DFT results

Pd8Cu3 (C2/m)
functional: EAM (force field)
shear modulus (VRH average): 48.63 GPa
E_VRH: 133.7 GPa
Poisson's ratio (Voigt–Reuss–Hill average): 0.374
v_L (polycrystal): 4.651 km s⁻¹
S-wave velocity of the polycrystalline material: 2.084 km s⁻¹
Debye temperature from elastic wave velocities: 290.1 K

ScSeS (P-1)
functional: GGA-PBEsol
lowest ω_opt(Γ) (< 0 if imaginary): 91.62 cm-1

AuCu2S2 (I4/mmm), fixed AuAg2S2 cell
functional: SOGGA
DOS within ~0.2 eV of E_F: 0.282 states/eV per atom

TiCuB (P-3m1)
functional: r2SCAN-L
theoretical band gap: 0.00 eV

Co2C (Pnnm), -2.25% [100] uniaxial strain
functional: LAK
remark: doubtful: the average over energy may be far from the value at the Fermi level itself, and can even change the other way
DOS within ~0.2 eV of E_F: 0.833 states/eV per atom

Mg7Se5Te2 (R3m)
functional: r²SCAN
electron band mass: 0.22 m_0

CdHg3Se2Te2 (Cmm2), on the lattice of MgHg3Se2Te2
functional: B1WC
remark: doubtful: the k-mesh, or the interpolation on it, may be too coarse
theoretical smallest direct gap: 0.414 eV

Sr2CaNAs (Imma)
functional: BLYP+D3
average volume per atom: 24.9 Å^3/atom

MgHg4Se2Te3 (I-4m2)
functional: GGA-PBEsol
bulk elastic modulus: 44 GPa

CuAgC4N6 (Amm2), under biaxial strain of +1% in the (001) plane
functional: r²SCAN
remark: doubtful
m_h* (harmonic average over directions): 6.123 m_0

CdMn2SSe2 (Imm2)
functional: r²SCAN
remark: not the ground state
m_h* (harmonic average over directions): 0.304 m_0
largest local magnetic moment (spin contribution): 4.448 μB

Y3Co7Ni2 (R-3m)
functional: BEEF-vdW
magnetic moment: 0.64 μB/atom

NiAgCuAl (Pmmm)
functional: EAM (force field)
remark: doubtful: it relaxed to a cell whose proportions differ from the given one's by over 8%
average volume per atom: 14.6 Å^3/atom

LiReO4 (I4_1cd)
functional: r²SCAN
average volume per atom: 14.7 Å^3/atom
measured: LiReO4 (P-1): volume = 14.47 Å³/atom (diffraction)

TlIrS2 (P63/mmc)
functional: HISS
average volume per atom: 20.2 Å^3/atom

CsCl-type CuZr, uniaxial ε_[111] = +4.5%, ε_⊥ = 0
functional: GGA-PBEsol
remark: without LO-TO splitting
maximum zone-center phonon frequency (no LO-TO splitting): 155 cm-1